Computed values

crystal; symmetry; case; measured; functional; cell volume per atom [Å³ per atom]
orthorhombic VPd2; Immm, #71; non-spin-polarized; VPd2 (Immm): volume = 14.18 Å³/atom (diffraction); r2SCAN; 14.1